Q: What does PBEsol give for Be substituting for Mg (site 1 of 2) in Mg3Cd3Zn2S8 [P-4] (1 in 6)?
A: The calculated largest energy gap near the Fermi level is 2.039 eV and the calculated energy of the lowest unoccupied state relative to the highest occupied state is 2.039 eV.

Task: estimate the DD-PBE0 result for the point defect Ti_Ga in chalcopyrite CuGaS₂ [I4̄2d] (x_Ti = 10%).
Answer: calculated largest energy gap near the Fermi level 1.676 eV, calculated energy of the lowest unoccupied state relative to the highest occupied state 1.676 eV, total spin moment per cell 1 μ_B and largest on-site spin moment 0.804 μ_B
When undoped CuGaS2 (chalcopyrite, I-42d) is measured, the band gap is 2.5 eV (298 K).

Task: estimate the HSE06 result for the point defect Re_Ga in alpha-CuGaO₂ (x_Re = 7.69%) (remark: doubtful).
Answer: calculated largest energy gap near the Fermi level 0.728 eV
In experiments on undoped CuGaO2 (R-3m), the band gap is 2.55 eV (powder, optical absorption).

Task: estimate the HSE06 result for the point defect Cd_Na in Na₂Ba₂UO₂S₄ [P1̄] (x_Cd = 16.7%) (remark: doubtful).
Answer: calculated largest energy gap near the Fermi level 1.966 eV

Task: estimate the HSE06 result for the point defect V_O⁰ (next to 1 Ni and 1 Sb) in Ba₃NiSb₂O₉ [P3̄m1] (30-atom host supercell).
Answer: calculated largest energy gap near the Fermi level 0.761 eV, calculated energy of the lowest unoccupied state relative to the highest occupied state 0.761 eV, total spin moment per cell 4 μ_B and largest on-site spin moment 1.754 μ_B

Q: What does HSE06 give for a neutral Se interstitial in Sc2Se3 [P-31c] (40-atom cell)?
A: The calculated largest energy gap near the Fermi level is 1.631 eV and the calculated energy of the lowest unoccupied state relative to the highest occupied state is 1.631 eV.
When undoped Sc2Se3 (Fddd) is measured, the band gap is 2.13 eV.

Q: What does r²SCAN give for the point defect V_O⁰ (site 1 of 2) in NaScPb₂O₆ [R3] (30-atom host supercell)?
A: The calculated largest energy gap near the Fermi level is 0.633 eV and the calculated energy of the lowest unoccupied state relative to the highest occupied state is 0.633 eV.

Task: estimate the PBEsol result for MgYGaS₄ [Imma].
Answer: calculated largest energy gap near the Fermi level 0.324 eV and calculated energy of the lowest unoccupied state relative to the highest occupied state 0.324 eV

Task: estimate the r²SCAN result for the point defect Mn_Cd in CdCN₂ [R3̄m] (x_Mn = 6.25%).
Answer: calculated largest energy gap near the Fermi level 2.235 eV and calculated energy of the lowest unoccupied state relative to the highest occupied state 2.235 eV

Task: estimate the RS-DDH result for the point defect V_S⁰ (3-fold site) in AuSbOS [P2₁] (32-atom host supercell).
Answer: calculated largest energy gap near the Fermi level 2.226 eV and calculated energy of the lowest unoccupied state relative to the highest occupied state 2.226 eV

Q: What does HSE06 give for a vanadium atom occupying a gadolinium lattice site (site 2 of 2) in C-type Gd₂O₃ (on 1 of 16 sublattice sites) (remark: doubtful)?
A: The calculated largest energy gap near the Fermi level is 3.594 eV.
In experiments on undoped Gd2O3 (Ia-3), the band gap is 5.3 eV (approximate).

Q: What does N12 give for the point defect Hᵢ⁰ in RbTlC₂O₆ [R3̄] (30-atom host supercell)?
A: The calculated largest energy gap near the Fermi level is 2.158 eV and the calculated energy of the lowest unoccupied state relative to the highest occupied state is 0.053 eV.

Q: What does AM05 give for the point defect Te_S (site 1 of 2) in 4H-ZnS (on 1 of 16 sublattice sites)?
A: The calculated largest energy gap near the Fermi level is 1.670 eV and the calculated energy of the lowest unoccupied state relative to the highest occupied state is 1.670 eV.
Measurements on undoped ZnS (4H, P63mc) find a band gap of 3.85 eV.

Task: estimate the M06 result for CdHg₅Te₆ [P1].
Answer: calculated largest energy gap near the Fermi level 0.647 eV and calculated energy of the lowest unoccupied state relative to the highest occupied state 0.647 eV

Task: estimate the TM result for the point defect V_O⁰ (next to 4 Ga) in MgZnGa₄O₈ [R3m] (28-atom host supercell).
Answer: calculated largest energy gap near the Fermi level 0.819 eV and calculated energy of the lowest unoccupied state relative to the highest occupied state 0.819 eV
In experiments on undoped MgZnGa4O8 (alloy, Fd-3m), the band gap is 4.75 eV (optical absorption).

Q: What does HSE06 give for CdZn4Te5 [Cm]?
A: The calculated largest energy gap near the Fermi level is 2.014 eV and the calculated energy of the lowest unoccupied state relative to the highest occupied state is 2.014 eV.

Q: What does LDA give for the point defect Si_Ge (site 3 of 3) in ordered Sn₀.₂₅Ge₀.₇₅O₂ [Pmmm] (on 1 of 9 sublattice sites)?
A: The calculated largest energy gap near the Fermi level is 1.399 eV and the calculated energy of the lowest unoccupied state relative to the highest occupied state is 1.399 eV.

Q: What does LDA give for ZrCl₂I₂ [P2/c]?
A: The calculated largest energy gap near the Fermi level is 2.037 eV and the calculated energy of the lowest unoccupied state relative to the highest occupied state is 2.037 eV.

Task: estimate the HSE06 result for Ni substituting for Li (site 1 of 3) in β-Li3TaO4 [C2/c] (1 in 12).
Answer: calculated largest energy gap near the Fermi level 2.955 eV, calculated energy of the lowest unoccupied state relative to the highest occupied state 2.955 eV, total spin moment per cell 1 μ_B and largest on-site spin moment 0.978 μ_B
Experiment gives undoped Li3TaO4 (C2/c) a smallest direct gap of 4.85 eV (diffuse reflectance).

Q: What does DD-RSH-CAM give for the point defect S_Se⁰ in Pb₄S₂SeTe [R3̄m] (32-atom host supercell)?
A: The calculated largest energy gap near the Fermi level is 0.682 eV and the calculated energy of the lowest unoccupied state relative to the highest occupied state is 0.682 eV.

Task: estimate the HSE06 result for the point defect Ir_Co in MgLa₂CoO₆ [R3̄] (on 1 of 4 sublattice sites).
Answer: calculated largest energy gap near the Fermi level 2.462 eV, calculated energy of the lowest unoccupied state relative to the highest occupied state 0.000 eV, total spin moment per cell 4 μ_B and largest on-site spin moment 1.474 μ_B

Q: What does B3LYP give for ordered HgS₀.₁₂₅Te₀.₈₇₅ [Fmm2]?
A: The calculated largest energy gap near the Fermi level is 0.544 eV and the calculated energy of the lowest unoccupied state relative to the highest occupied state is 0.544 eV.

Q: What does r²SCANh give for Se substituting for As in K2SiAs2 [Ibam] (1 in 12) (remark: doubtful)?
A: The calculated largest energy gap near the Fermi level is 1.035 eV.

Task: estimate the HSE06 result for the point defect Biᵢ⁰ in Sr₄Bi₂O [P2₁/m] (28-atom host supercell).
Answer: calculated largest energy gap near the Fermi level 0.269 eV, calculated energy of the lowest unoccupied state relative to the highest occupied state 0.269 eV, total spin moment per cell 1 μ_B and largest on-site spin moment 0.201 μ_B

Q: What does HLE17 give for chalcopyrite CdSiAs₂?
A: The calculated largest energy gap near the Fermi level is 0.795 eV and the calculated energy of the lowest unoccupied state relative to the highest occupied state is 0.795 eV.
In the lab, CdSiAs2 (I-42d) shows a band gap of 1.55 eV.

Q: What does HISS give for Ga₂Al₄N₃P₃ [Cm]?
A: The calculated largest energy gap near the Fermi level is 1.547 eV and the calculated energy of the lowest unoccupied state relative to the highest occupied state is 1.547 eV.

Q: What does HSE06 give for the point defect Mn_Cu (site 1 of 2) in FrRbCu₂Te₂ [Cm] (on 1 of 12 sublattice sites)?
A: The calculated largest energy gap near the Fermi level is 0.613 eV, the calculated energy of the lowest unoccupied state relative to the highest occupied state is 0.405 eV, the total spin moment per cell is 4 μ_B and the largest on-site spin moment is 4.031 μ_B.

Task: estimate the WC result for the point defect Mo_Sn in orthorhombic Cd₂SnO₄ (on 1 of 4 sublattice sites) (remark: doubtful: the moment doesn't fit the electron count, so bands are partly filled on this k-mesh).
Answer: calculated largest energy gap near the Fermi level 0.814 eV and calculated energy of the lowest unoccupied state relative to the highest occupied state 0.000 eV

Q: What does HSE06 give for a nanosheet of PtOF₂?
A: The calculated largest energy gap near the Fermi level is 2.472 eV and the calculated energy of the lowest unoccupied state relative to the highest occupied state is 2.472 eV.

Q: What does M06-SX give for Zn substituting for In in GdInO3 [P63cm] (1 in 6)?
A: The calculated largest energy gap near the Fermi level is 2.570 eV, the calculated energy of the lowest unoccupied state relative to the highest occupied state is 1.024 eV, the total spin moment per cell is 41 μ_B and the largest on-site spin moment is 6.891 μ_B.

Q: What does r²SCAN+SOC give for CaYCuTe₃ [Cmcm]?
A: The calculated largest energy gap near the Fermi level is 0.633 eV and the calculated energy of the lowest unoccupied state relative to the highest occupied state is 0.633 eV.

Task: estimate the LMBJ result for the point defect V_Sc⁰ (site 1 of 2) in Sc₄InAlN₆ [P2/m] (24-atom host supercell).
Answer: calculated largest energy gap near the Fermi level 2.158 eV and calculated energy of the lowest unoccupied state relative to the highest occupied state 0.000 eV